First-principles data

With PET-MAD-S 1.6 (machine-learned potential), we obtain for MoZrTi2Si4 (Pmmm) a V/N of 15.4 Å3/atom. Calculations on TiZrC2 (P4/mmm) with rev-vdW-DF2 yield a density of states N(E) averaged over approximately EF ± 0.2 eV of 0.156 states/eV per atom. Calculations on Sc3InN4 (Pm-3m) (at the lattice parameters of Sc3TiN4) with RPBE yield a minimum optical phonon frequency ω_min at the Γ point (imaginary modes negative) of 163.9 cm^-1. Calculations on γ-triphosphorus pentanitride ((001) in-plane biaxial strain of -1.2%) with PBEsol yield a minimum optical phonon frequency ω_min at the Γ point (imaginary modes negative) of 258.1 cm^-1, a direction-averaged optical dielectric constant of 5.294 and a static refractive index n(0) averaged over directions of 2.301. Calculations on Ta4BC (I422) with PBEsol yield an E_form of -0.37 eV/atom. With PBE, we obtain for Ga5Al3N8 (Cm) (Cm configuration, 58% heteroatomic pairs) a ΔE relative to the P3m1 configuration of -2.602 meV/atom. Calculations on Sr2BiNbO6 (P4/mmm) with MACE-MPA-0 (machine-learned potential) yield a V/N of 15.9 Å3/atom. Calculations on Cu3In2AlO6 (C2/m) ((010) in-plane biaxial strain of +4.5%) with PBEsol yield a V/N of 13.0 Å3/atom. Calculations on LaRh2As2 (P4/nmm) ((001) in-plane biaxial strain of -0.75%) with vdW-DF yield a V/N of 20.1 Å3/atom. Calculations on Sn4SeTe3 (P4/mmm) with PBE yield a Voigt–Reuss–Hill shear modulus of 28.09 GPa, a VRH-averaged elastic modulus E of 69.09 GPa, a C11 of 77.92 GPa, a C12 of 42.95 GPa, a C13 of 5.94 GPa and a C33 of 117.9 GPa. With PBE, we obtain for BaCaTi2O6 (Pmm2) a V/N of 13.1 Å3/atom. Calculations on LuAuGe (P6_3mc) (+1.5% [11-20] uniaxial strain) with PBE yield a lattice parameter a of 4.437 angstrom, a lattice parameter c of 7.153 angstrom, a density ρ of 11.97 g/cc, an average nearest-neighbor distance ⟨dNN⟩ of 2.749 angstrom, a smallest first-neighbour distance of gold of 2.653 angstrom and a maximum first-shell bond length around gold of 2.953 angstrom. As measured, unstrained LuAuGe (P63mc) has a = 4.378, c = 7.114 Å (X-ray diffraction). Calculations on MgGeAs2 (I-42d) with WC yield a C13 of 45.61 GPa, a C33 of 64.99 GPa, a C44 of 34.53 GPa, a Poisson's ratio (Hill) of 0.310, a polycrystalline longitudinal sound velocity of 4.614 km s⁻¹ and a speed of sound (shear waves, polycrystal) of 2.420 km s⁻¹. With PBE, we obtain for alpha-tantalum hemicarbide (P-3m1) (external pressure of 5 GPa) a V/N of 13.7 Å3/atom. Measurements on Ta2C (P-3m1) at ambient pressure find a volume of 13.77 Å³/atom (293 K, diffraction). Calculations on Fe3Ni2Co3Ga2 (P4mm) with PBE yield a V/N of 11.8 Å3/atom. Calculations on Ge2Ga2S5 (P-3m1) with PW91 yield a density of states N(E) averaged over approximately EF ± 0.2 eV of 0.094 states/eV per atom. Calculations on B2NP (R3m) with MS2 yield a V/N of 8.7 Å3/atom. With LDA, we obtain for Fe3Rh (R-3m) a density ρ of 9.638 g/cc, an average nearest-neighbor distance ⟨dNN⟩ of 2.460 angstrom, a lattice parameter a of 8.012 angstrom, a lattice parameter c of 2.515 angstrom and a mean bond length between the Rh site and its 8 nearest neighbours of 2.474 angstrom. Calculations on a two-dimensional crystal of copper(I) chloride with LDA yield an E_form of -0.48 eV/atom. Calculations on In2GaAlO6 (Cm) ((100) in-plane biaxial strain of -2.4%) with r²SCAN yield a V/N of 11.4 Å3/atom. Calculations on HfVTi2O8 (P422) with PBEsol yield a largest on-site spin moment of 1.032 μ_B. Calculations on Cd2SSe (R3m) (+1% biaxial strain in the (0001) plane) with SevenNet-l3i5 (machine-learned potential) yield a strain energy per atom of 1.400 meV/atom and a mean in-plane stress σ∥ (positive = tensile) of 0.797 GPa. Calculations on zirconium dioxide (Fm-3m) (at the lattice parameters of CeO2) with PBEsol yield a directional harmonic mean hole mass ⟨1/mh*⟩⁻¹ of 0.721 m0, a Voigt–Reuss–Hill shear modulus of 52.78 GPa, a VRH-averaged elastic modulus E of 134.8 GPa, a C11 of 329.1 GPa and a C12 of -13.11 GPa. Experiment gives unstrained ZrO2 (cubic, Fm-3m) a Young's modulus of 210 GPa, a C11 of 410 GPa (single crystal, Y2O3-stabilised, 4-20 wt% Y2O3) and a C12 of 110 GPa (single crystal, Y2O3-stabilised, 4-20 wt% Y2O3). Experiment gives unstrained ZrO2 (phase not stated) a shear modulus of 95 GPa (ceramic, 298 K, dense, CaO-stabilised). With MACE-MPA-0 (machine-learned potential), we obtain for TaWAl (P-6m2) (remark: doubtful: the cell is unstable against strain in DFT) a C11 of 283.6 GPa, a C12 of 149.8 GPa, a C13 of 99.83 GPa, a C33 of 346.7 GPa and a C44 of -21.24 GPa. With PET-OMat-S (machine-learned potential), we obtain for ZrTaInC (P-6m2) an E_form of -0.59 eV/atom. Calculations on BiPS4 (I-4) (on the lattice of InPS4) with PBE yield a calculated Eg^dir of 1.470 eV. Calculations on CaSrTi2O6 (Amm2) ((001) in-plane biaxial strain of -3%) with r2SCAN+D3(BJ)-ATM (remark: doubtful) yield a directional harmonic mean hole mass ⟨1/mh*⟩⁻¹ of 1.317 m0. With MACE-MPA-0 (machine-learned potential), we obtain for Tl2SiBrI5 (I4mm) a V/N of 39.4 Å3/atom. With PBE+U, we obtain for RbCrPbO4 (Pnma) a V/N of 17.9 Å3/atom. With PBEsol, we obtain for SnSi5Ge6 (C2) ((010) in-plane biaxial strain of +1%) a maximum first-shell bond length around silicon of 2.448 angstrom and a (010) out-of-plane strain of -0.788 %. Calculations on Li2VNbO6 (R-3) with HSEsol yield a calculated Eg^dir of 2.468 eV. With PBEsol, we obtain for MgCd2Ca2HgO6 (Cm) (remark: doubtful) a directional harmonic mean hole mass ⟨1/mh*⟩⁻¹ of 1.746 m0.